Simulation summary

| Compound | Symmetry | Case | Functional | Remark | Hole eff. mass (directional harmonic avg.) [mₑ] | experimental value |
|---|---|---|---|---|---|---|
| monoclinic TiS₃ (titanium trisulphide) | P2₁/m | applied [100]–[010] shear of +1.8% | rev-vdW-DF2 | doubtful: the gap is so narrow that the bands may be inverted | 0.599 | unstrained TiS3 (P21/m): hole mass = 0.95 m_e (along b, nano-ARPES) |
| tetragonal CuPS₃ | P4₂/mnm | under 3 GPa | DFT (PBEsol) | - | 1.228 | - |
| monoclinic NaCN (sodium cyanide) | Cc | under 0.5 GPa | DFT (PBEsol) | doubtful | 3.088 | - |
| monoclinic MgZn₃Hg₂Te₆ | C2 | - | DFT (PBEsol) | - | 0.144 | - |
| triclinic Cu₂HgSiS₂TeSe | P1 | (001) in-plane biaxial strain of -3% | DFT (PBEsol) | doubtful | 0.563 | - |
| InSiTe₃ | - | 2D sheet, isotropic in-plane strain of -1.5% | DFT-LDA | doubtful | 0.246 | - |
| monoclinic C₂H₅F₆N₂Bi | P2₁/c | lattice parameters set to C₂H₅F₆N₂Sb values | DFT-LDA | doubtful | 7.816 | - |
| monoclinic C₂MgN₂Se₂ | P2₁/c | under 4.5 GPa | rVV10 | - | 0.738 | - |